formula & space group & system & method & remark & result & experiment \\
\hline
orthorhombic BaRaSe2 & Pmmn & (2,2) superlattice & GAM & - & ΔE_f -1.70 eV atom⁻¹ & - \\
trigonal AgF6PbRb & P312 & - & optB88-vdW & doubtful: it relaxed to a cell whose proportions differ from the given one's by over 8% & volume per atom 20.2 Å³ per atom & - \\
rhombohedral S2Zr & R-3m & (0001) plane strained biaxially by +1% & rVV10 & - & calculated band gap 0.90 eV & unstrained S2Zr (P-3m1): band gap = 1.7 eV \\
monoclinic Hg3MgSe3Te & Cm & - & DFT-HSE06 & - & calculated direct gap E_g,dir 0.711 eV & - \\
Mg3ZnO4 & Cmmm & - & DFT-PBEsol & - & volume per atom 9.4 Å³ per atom & - \\
triclinic Ge3N4O2Si & P1 & - & DFT-r2SCAN & - & mean bond length at the Ge site for 4-fold coordination 1.810 Å & - \\
NbPd2 & C2/m & - & WC & - & calculated band gap 0.00 eV & - \\
monoclinic F8SrY2 & C2/m & [001] axis strained uniaxially by -1% & DFT-r2SCAN & - & lowest q = 0 optical phonon frequency ν_opt (minus sign if imaginary) 28.46 cm-1; mean electronic dielectric constant ε_∞ 2.417; long-wavelength refractive index n_∞ averaged over polarisation directions 1.554 & - \\
scheelite-type MoO4Pb & - & - & HSE06@PBE & - & calculated band gap 3.81 eV & - \\
hexagonal ClHOSr & P6_3mc & - & DFT-r2SCAN & - & lowest q = 0 optical phonon frequency ν_opt (minus sign if imaginary) 48.11 cm-1; mean electronic dielectric constant ε_∞ 2.635; long-wavelength refractive index n_∞ averaged over polarisation directions 1.623; linear birefringence (e-ray index minus o-ray index) -0.019 & - \\
rhombohedral AlAsGa3N3 & R3m & - & HISS & - & calculated band gap 0.76 eV & - \\
tetragonal RuTa4W & P4/mmm & - & PBEsol+DMFT & - & largest long-lived d-shell local moment in the paramagnetic state 0.065 μB; largest instantaneous d-shell magnetic moment 1.500 μB; quasi-particle mass in units of the bare band mass 1.023 & - \\
Nb2Co3Ni3 & C222 & - & DFT-PBEsol & - & mixing energy relative to NbCo3 and NbNi3 in the I4/mmm structure 17.51 meV atom⁻¹; polycrystalline Poisson's ratio ν (Hill average) 0.308; polycrystalline longitudinal elastic wave velocity v_l 6.308 km/s; polycrystalline shear wave velocity 3.324 km/s; θ_D from the mean sound velocity 485.6 K & - \\
CdGe2O5 & C2/c & - & DFT-HSE06 & without LO-TO splitting & highest optical phonon frequency at Γ 889 cm-1 & - \\
tetragonal As4BeCdSi2 & I-4 & - & DFT-PBEsol & - & ΔE_f -0.11 eV atom⁻¹ & - \\
tetragonal MnNi2Pt & P4/mmm & - & SevenNet-0 (machine-learned potential) & - & G_VRH 58.04 GPa; Hill-averaged Young's modulus 151.2 GPa; second-order elastic constant C11 177.9 GPa; second-order elastic constant C12 118.0 GPa; second-order elastic constant C13 92.07 GPa; second-order elastic constant C33 190.8 GPa & - \\
tetragonal AuCa2NZn & P4/mmm & - & DFT (LDA) & - & density of states within about 0.2 eV of the Fermi energy 0.518 states/eV per atom & - \\
monoclinic Al2As2GaInSb2 & Cm & - & r2SCAN+D3(BJ)-ATM & - & volume per atom 27.0 Å³ per atom & - \\
NbMoSi4 & C2/m & at 4.5 GPa & SevenNet-l3i5 (machine-learned potential) & - & volume per atom 13.9 Å³ per atom & - \\
tetragonal AlMgPt2 & P4/mmm & - & r2SCAN+rVV10 & - & ab-plane ρ × λ 14.73 10⁻¹⁶ Ω m²; ρλ along the c-axis 11.17 10⁻¹⁶ Ω m² & - \\
rhombohedral F2KTl & R-3m & - & HSE06+BSE & - & lowest direct exciton binding energy 1.091 eV; lowest dipole-allowed exciton energy 3.641 eV; index of refraction n at a wavelength of 589 nm accounting for electron-hole attraction 2.008 & - \\
rhombohedral C4Si3Ti & R3m & at a pressure of 8 GPa & GFN1-xTB (tight binding) & - & volume per atom 10.9 Å³ per atom & - \\
ScN & P-6m2 & - & OFR2 & - & calculated band gap 0.00 eV & ScN (Fm-3m): band gap = 0.9 eV \\
RuPtAgAl3 & Amm2 & - & DFT-PBEsol & - & volume per atom 14.7 Å³ per atom & - \\
tetragonal AuCu5In2 & I4/mmm & - & r2SCAN+SOC & - & ΔE_f -0.01 eV atom⁻¹ & - \\
RuAl2 & Fddd & - & N12-SX & - & volume per atom 13.7 Å³ per atom & - \\
Ba4CaTe5 & R-3m & - & optB88-vdW & - & compression modulus 35 GPa & - \\
RbBrF2 & P63/mmc & +1.5% shear strain between [0001] and [1-100] & DFT-PBEsol & without LO-TO splitting & highest optical phonon frequency at Γ 507 cm-1 & - \\
KGeF3 & P21/m & - & DFT-r2SCAN & - & low-frequency dielectric constant 5.1 & - \\
RhAl3 & P63/mmc & - & WC & - & density of states within about 0.2 eV of the Fermi energy 0.209 states/eV per atom & - \\
3R-MoS2 & R3m & -2% uniaxial strain along [1-100] & r2SCAN+D3(BJ) & - & volume per atom 17.7 Å³ per atom & unstrained MoS2 (R3m): volume = 17.73 Å³/atom (diffraction) \\
tetragonal AlCo2Hf & I4/mmm & - & DFT-HSE06 & - & net magnetization 0.67 μ_B/atom & AlCo2Hf (Heusler): saturation moment per atom = 0.205 μB \\